O4SiZr (Cmmm, no. 65) was studied in PBEsol, where its cell volume per atom equals 10.3 Å3/atom. In experiments on O4SiZr (I41/amd), the volume is 10.90 Å³/atom (diffraction).
CrI6NaRb2 (P-3m1, no. 164) was studied in r2SCAN, where its cell volume per atom equals 42.8 Å3/atom.
Co2MnZn3 (Cmmm, no. 65) ((001) in-plane biaxial strain of +0.5%) was studied in PBEsol, where its cell volume per atom equals 12.0 Å3/atom.
Within PBEsol, Ag2PSbSr2 (P-6m2, no. 187) is found to have a cell volume per atom of 25.1 Å3/atom.
AuGa4Sb (R-3m) was studied in r2SCAN, where its cell volume per atom equals 21.9 Å3/atom.
Within SevenNet-0 (machine-learned potential), Se5TiZr4 (C2/m, no. 12) is found to have a cell volume per atom of 21.4 Å3/atom.
Within PET-MAD-S 1.6 (machine-learned potential), AuHfZn4 (F-43m, no. 216) is found to have a cell volume per atom of 15.6 Å3/atom.
FeO8RuSr3 (R3m, no. 160) was studied in PBEsol (remark: doubtful), where its cell volume per atom equals 13.9 Å3/atom.
Y2Si2O7 (P21/m) (+2% biaxial strain in the (001) plane) was studied in r2SCAN, where its cell volume per atom equals 13.2 Å3/atom. Measurements on unstrained Y2Si2O7 (P21/m) find a volume of 12.79 Å³/atom (diffraction).
Within MACE-MPA-0 (machine-learned potential), AgAlTiO4 (I-4) is found to have a cell volume per atom of 16.1 Å3/atom.
CaFeOSe (P21) was studied in PBEsol, where its cell volume per atom equals 18.1 Å3/atom.
Al3Ni4 (I4/mmm) was studied in BEEF-vdW, where its cell volume per atom equals 12.4 Å3/atom.
SrMoS4 (I41/amd) (+3% biaxial strain in the (001) plane) was studied in PBEsol, where its cell volume per atom equals 29.4 Å3/atom.
Within r2SCAN, NaOS2V2 (P4/mmm, no. 123) is found to have a cell volume per atom of 17.1 Å3/atom.
Within r2SCAN, H-phase AlNTi2 ((11-20) in-plane biaxial strain of +0.75%) is found to have a cell volume per atom of 13.2 Å3/atom.
LaGaN2 (P3121) (-2.4% uniaxial strain along [0001]) was studied in HSE06, where its cell volume per atom equals 14.9 Å3/atom.
Within HSEsol, Ag2Al2Sr (P4/nmm, no. 129) is found to have a cell volume per atom of 21.6 Å3/atom.
CaO2Sr (R-3m, no. 166) ((0001) in-plane biaxial strain of +1%) was studied in r2SCAN, where its cell volume per atom equals 15.8 Å3/atom.
Within MACE-MPA-0 (machine-learned potential), MoRh2 (I4/mmm) is found to have a cell volume per atom of 14.7 Å3/atom.
Hf2ZrVSe8 (C2/m) was studied in r2SCAN+rVV10, where its cell volume per atom equals 24.9 Å3/atom.
C16H11BrO (P21/c, no. 14) (at a pressure of 1 GPa) was studied in r2SCAN+D3(BJ), where its cell volume per atom equals 9.6 Å3/atom. Experiment gives C16H11BrO (P21/c) at ambient pressure a volume of 10.64 Å³/atom (153 K, diffraction).
In3O2Y6 (I4/mmm, no. 139) was studied in r2SCAN+D3(BJ)-ATM, where its cell volume per atom equals 24.4 Å3/atom.
C3GeNb4 (P63/mmc, no. 194) was studied in r2SCAN, where its cell volume per atom equals 12.8 Å3/atom.
NiPtSi4 (P21212, no. 18) was studied in HSE06, where its cell volume per atom equals 14.7 Å3/atom.